Simulation summary

With r2SCAN+rVV10, we obtain for a (11-20) slab of CdIn2As2Te (space group P3m1, No. 156) an ionization potential of 5.25 eV.
Calculations on a (121) slab of La5Al3Ti3O18 (space group P-1, No. 2) with r²SCAN yield a surface energy σ of 1.37 J m⁻².
Calculations on Ni3Hg2Sn (space group Fmm2, No. 42) with r²SCAN yield a magnetization M of 0.00 μ_B/atom.
Calculations on Lu2HfO4S (space group R-3m, No. 166) with r²SCAN yield a r2SCAN-calculated ε_inf of 4.96.
Calculations on Ca3Zn3Te2O12 (space group Ia-3d, No. 230) with a hybrid's calculation of manganese's light (HSE06 ΔSCF on r2SCAN+U's structure, scaled to measurement) yield a photon energy of Mn(II) emission of 2.22 eV.
With r²SCAN, we obtain for BaCa5YBi2AlO6 (space group Cmcm, No. 63) a cell volume per atom of 21.2 A^3/atom.
Calculations on HoWO4Cl (space group C2/m, No. 12) with HSE (remark: 4f levels left out) yield a calculated VBM–CBM gap of 4.46 eV.
Calculations on the (110) surface of AlNbMoO6 (space group Cmmm) with r2SCAN+rVV10 (remark: may be polar) yield a surface energy σ of 1.45 J m⁻².
Calculations on InAlF4 (space group C2/c, No. 15) with r²SCAN yield a formation energy per atom of -3.20 eV per atom.
Calculations on Hf4N (space group P-3m1, No. 164) with r²SCAN yield a cell volume per atom of 18.2 A^3/atom.
With r2SCAN+rVV10, we obtain for FeTaW6Se16 (space group Amm2) a volumetric mass density of 8.65 g/cm3, a formation energy ΔEcp relative to the most competing phases of 41 meV per atom, an E_coh of 5.03 eV per atom and a D(EF) of 0.05 per eV per atom.
Calculations on Sc12Co6Ge (space group Im-3) with r²SCAN (remark: another defect is cheaper) yield a lowest formation energy of an AB + BA antisite defect pair of 2.14 eV.